DFT results

When C28H20N2O4 (C2/c, No. 15) (3 GPa) is calculated with r2SCAN+D3(BJ) (remark: doubtful: two programs disagree under rVV10), the cell parameter along the b axis is 5.278 angstrom. Experiment gives C28H20N2O4 (C2/c) a = 23.385, b = 5.364, c = 17.487 Å (single crystal, 123 K, single-crystal X-ray diffraction, on the paper's own axes). We ran r2SCAN+rVV10 on Tl2MnSiS4 (I-42m, No. 121) and found that its electron band mass is 0.31 m_0.